[DFT-PBEsol] AlB2-type tantalum diboride: average volume per atom = 9.0 Å³/atom; vs expt.: volume = 8.98 Å³/atom (diffraction)
[PET-OMat-S (machine-learned potential)] sodium barium antimonide NaBaSb in P4/nmm, no. 129: average volume per atom = 36.2 Å³/atom
[rev-vdW-DF2] diniobium carbide in Pnnm, no. 58: average volume per atom = 13.9 Å³/atom
[DFT-r2SCAN] yttrium lutetium zirconium phosphide YLu3Zr2P6 in Amm2, no. 38, (010) in-plane biaxial strain of +0.75%: average volume per atom = 20.5 Å³/atom